DFT results

Compound; Symmetry; Case; Functional; Remark; ω_max(Γ) [cm^-1]; measured
tetradymite-type Sb2SeTe2; R-3m; +2.25% uniaxial strain along [11-20], other dimensions held; PBE+D3(BJ); without LO-TO splitting; 175; unstrained Sb2SeTe2 (rhombohedral tetradymite-type, R-3m): highest zone-centre phonon 168 cm⁻¹ (300 K, polarised micro-Raman)